galena (PbS) in Fm-3m, (110) surface, 8.5 Å film by PBE → ionization energy 4.7 eV; vs observed: PbS (Fm-3m): ionisation energy = 5 eV (photoemission threshold)
cubic ZrTi3Pd4Sn4 in P-43m by MACE-MPA-0 (machine-learned potential) → volume 20 Å³ per atom
chalcopyrite CuGaSe2, (110) surface, 9.9-Å-thick slab by WC → surface energy 0.5 J/m²
rhombohedral SnGe3 in R3m, (11-20) surface, H-passivated thin film, t = 8.3 Å by r2SCAN → distance between the film's outermost nuclei other than H 6.436 Å, shortest distance between two atoms other than H 2.443 Å
1T-TaSe2 by PBE+D3(BJ) → lattice constant a 3.437 Å, lattice constant c 6.133 Å, density 8.967 g/cm³, mean distance to the nearest neighbour 2.594 Å, mean spacing of the layers 6.133 Å; vs observed: a = 3.477, c = 6.272 Å (1T), density = 8.569 g/cm³ (1T)
monoclinic WO3 in P2_1/c by PBE → lattice constant a 7.737 Å, lattice constant b 7.553 Å, lattice constant c 7.858 Å; vs observed: a = 7.297, b = 7.528, c = 7.68 Å (monoclinic, powder, P21/n setting, XRD Rietveld refinement, on the paper's own axes)
Li2TaSbO6 in R3, Hf substituting for Ta, 1 in 4 by LDA → net spin moment of the cell 0.908 μB, largest spin moment on one atom 0.054 μB
trigonal In2AlP2As in P3m1, Te_As center, 1/4 substitution by r2SCAN (remark: doubtful) → substitution energy 1.1 eV
1T-NiTe2, Mn_Ni center, 1/9 substitution by PBE → density of states within about 0.4 eV of the Fermi level 0.551 states/eV per atom, spin polarisation near the Fermi level -5.97 %, net spin moment of the cell 2.853 μB, largest spin moment on one atom 2.764 μB
layered hexagonal AlN, (11-20) surface, 5.0-Å-thick slab by PBE → surface energy 2.0 J/m²
tetragonal GaAl2As3 in I-4m2, (100) surface, 8.1-Å-thick slab by PBE → ionization energy 5.2 eV
monoclinic Li4Cl3Br in C2/m, (010) surface, 5.5-Å-thick slab by r2SCAN → electron affinity 1.3 eV
trigonal Si2CGe in P3m1 by PBEsol → lattice constant a 3.435 Å, lattice constant c 11.77 Å
monoclinic Bi2Sb2SeTe5 in Pm by PET-OMat-S+D3(BJ) (machine-learned potential) → volume 32 Å³ per atom
YScAl3N5 in Imm2 by SevenNet-l3i5+D3(BJ) (machine-learned potential) → highest zone-centre vibration of the computed cell 786.7 cm⁻¹
orthorhombic Ag6InSn in Pmm2, Hg_In center, 1/4 substitution by r²SCAN+rVV10 → substitution energy -0.1 eV